Ta<sub>3</sub>TiC<sub>4</sub> (I4/mmm) | PET-OMAD-S (machine-learned potential) | V/N 10.7 Å3/atom
In2Ni (I4/mcm) | DFT (r2SCAN) | V/N 18.5 Å3/atom
MoTiN<sub>2</sub> (P-6m2) | DFT-LDA | V/N 9.4 Å3/atom
SrZnSbF (P4/nmm) | DFT-LDA | V/N 20.3 Å3/atom
cristobalite-type BPO4 (I-4) | AM05 | V/N 10.9 Å3/atom [experiment: volume 10.38 Å³/atom (diffraction)]
B1 yttrium monoarsenide | DFT (PBEsol) | V/N 23.7 Å3/atom [experiment: volume 24.21 Å³/atom (diffraction)]
TaMoN2 (P-6m2) | PET-OMat-S (machine-learned potential) | V/N 10.6 Å3/atom
K<sub>2</sub>NiF<sub>6</sub> (dipotassium hexafluoronickelate) (Fm-3m) | MACE-MPA-0 (machine-learned potential) | V/N 16.4 Å3/atom